Compound  Space group  System  Method  Remark  Volume [Å3/atom]  observed
YNi2GeAs  I4mm  -  PET-OMat-S (machine-learned potential)  -  16.1  -
W3N  P6322  -  BEEF-vdW  -  13.5  -
Pb7 Si3  R3m  -  GGA-PBEsol  -  33.1  -
In1 O4 P1  F-43m  -  HSE  -  22.2  In1 O4 P1 (Cmcm): volume = 11.75 Å³/atom (diffraction)
Bi5 Ga4 In2 P1  P3m1  -  vdW-DF3-opt2  -  32.2  -
ordered Ir2PdIn2.5Ga0.5  I4/mmm  -  PET-OMAD-S (machine-learned potential)  -  16.3  -
V5Ru  Cmmm  -0.75% biaxial strain in the (100) plane  HISS+SOC  -  12.8  -
Cr1 Ir1 Ta2  P4/mmm  -3.6% biaxial strain in the (001) plane  LAK  -  15.5  -
HgBiOSe  C2  -  GGA-PBEsol  -  21.8  -
InAl3P2As2  Amm2  +2.4% uniaxial strain along [100]  r²SCAN  -  23.1  -
B1 Li1 Se2  I-42d  at 4.5 GPa  SevenNet-0+D3(BJ) (machine-learned potential)  doubtful: it relaxed to a cell whose proportions differ from the given one's by over 8%  15.9  -
Pd2AgCu3  P4/mmm  -  PET-OMat-S (machine-learned potential)  -  14.0  -